{"compound": "Ti4Co7Ge6", "space_group": "Im-3m", "method": "PBE", "remark": "doubtful", "density of states within about 0.4 eV of the Fermi energy [states/eV per atom]": 0.614}
{"compound": "Hf4S5SeTe2", "space_group": "P3m1", "method": "rev-vdW-DF2", "density of states within about 0.4 eV of the Fermi energy [states/eV per atom]": 0.404}
{"compound": "Ba2Zr2Ni3O8", "space_group": "I4/mmm", "method": "PBEsol", "density of states within about 0.4 eV of the Fermi energy [states/eV per atom]": 0.501, "spin polarisation in the vicinity of the Fermi level [%]": -2.43}
{"compound": "Ta5NbV2C8", "space_group": "P2/m", "method": "SCAN", "density of states within about 0.4 eV of the Fermi energy [states/eV per atom]": 0.372}
{"compound": "Fe3TlTe3", "space_group": "P63/m", "method": "PBEsol", "density of states within about 0.4 eV of the Fermi energy [states/eV per atom]": 0.671, "spin polarisation in the vicinity of the Fermi level [%]": 32.88, "largest single-site spin moment (m_max) [μ_B]": 2.064}
{"compound": "ordered Zr0.75Ti0.25N", "space_group": "I4/mmm", "method": "LDA", "density of states within about 0.4 eV of the Fermi energy [states/eV per atom]": 0.396}
{"compound": "Mg14AlSb", "space_group": "P-6m2", "system": "(10-10) biaxial strain, ε = -1.2%", "method": "PBE", "density of states within about 0.4 eV of the Fermi energy [states/eV per atom]": 0.394, "average in-plane stress (σxx + σyy)/2 (tensile > 0) [GPa]": -0.840}
{"compound": "Ta4NbCr3C4", "space_group": "Pm", "system": "under +1.8% shear between [001] and [010]", "method": "rev-vdW-DF2", "density of states within about 0.4 eV of the Fermi energy [states/eV per atom]": 0.568}
{"compound": "Ta4WN4Cl4", "space_group": "P3m1", "system": "under 4 GPa", "method": "vdW-DF-cx", "density of states within about 0.4 eV of the Fermi energy [states/eV per atom]": 0.463}
{"compound": "Zr3CN2", "space_group": "C2/m", "system": "C2/m ordered phase, 44% dissimilar pairs", "method": "WC", "density of states within about 0.4 eV of the Fermi energy [states/eV per atom]": 0.286}
{"compound": "TiCoNi2Si8", "space_group": "Cmmm", "method": "revPBE", "density of states within about 0.4 eV of the Fermi energy [states/eV per atom]": 0.375}
{"compound": "Ir11Ni", "space_group": "P-6m2", "system": "+2.4% axial strain along [1-100] at fixed cross-section", "method": "r²SCAN+SOC", "density of states within about 0.4 eV of the Fermi energy [states/eV per atom]": 1.298}
{"compound": "LaAl7N8", "space_group": "P4/mmm", "method": "PBEsol", "density of states within about 0.4 eV of the Fermi energy [states/eV per atom]": 0.077}
{"compound": "AlBAs2", "space_group": "P-6m2", "method": "LDA", "density of states within about 0.4 eV of the Fermi energy [states/eV per atom]": 0.342}
{"compound": "Fe3Co3S8", "space_group": "R-3m", "system": "(0001) biaxial strain, ε = -1.5%", "method": "PBE", "density of states within about 0.4 eV of the Fermi energy [states/eV per atom]": 0.777, "spin polarisation in the vicinity of the Fermi level [%]": -19.25, "largest single-site spin moment (m_max) [μ_B]": 1.435, "total energy per atom referenced to zero strain [meV atom⁻¹]": 3.685, "average in-plane stress (σxx + σyy)/2 (tensile > 0) [GPa]": -2.708}
{"compound": "NbW3Se8", "space_group": "Pmm2", "system": "+3.6% uniaxial strain along [100]", "method": "rev-vdW-DF2", "density of states within about 0.4 eV of the Fermi energy [states/eV per atom]": 0.258}
{"compound": "ReNiP", "space_group": "Pnma", "system": "on the lattice of MnNiP", "method": "LDA", "density of states within about 0.4 eV of the Fermi energy [states/eV per atom]": 0.565}
{"compound": "NiMnSb", "space_group": "I-4m2", "method": "PBE", "remark": "not the ground state", "density of states within about 0.4 eV of the Fermi energy [states/eV per atom]": 0.564, "largest single-site spin moment (m_max) [μ_B]": 3.746, "expt.": "NiMnSb (F-43m): ordered moment = 3.79 μB (for Mn, 15 K, polarized neutron scattering)"}
{"compound": "TaVS5", "space_group": "Cmmm", "method": "LDA", "density of states within about 0.4 eV of the Fermi energy [states/eV per atom]": 0.604}
{"compound": "Ti3WGe8", "space_group": "Amm2", "method": "PBE", "density of states within about 0.4 eV of the Fermi energy [states/eV per atom]": 0.566}
{"compound": "CrTaN2", "space_group": "P4/mmm", "system": "spins ferromagnetic", "method": "PBE", "density of states within about 0.4 eV of the Fermi energy [states/eV per atom]": 0.439, "spin polarisation in the vicinity of the Fermi level [%]": 4.56, "largest single-site spin moment (m_max) [μ_B]": 2.502}
{"compound": "TaTi3Se8", "space_group": "P-3m1", "method": "PBE+D3(BJ)", "density of states within about 0.4 eV of the Fermi energy [states/eV per atom]": 0.376}
{"compound": "Ti4NiP", "space_group": "P4/mcc", "method": "PBE", "density of states within about 0.4 eV of the Fermi energy [states/eV per atom]": 1.032}
{"compound": "WTi3S3Se5", "space_group": "Pm", "method": "vdW-DF", "density of states within about 0.4 eV of the Fermi energy [states/eV per atom]": 0.481}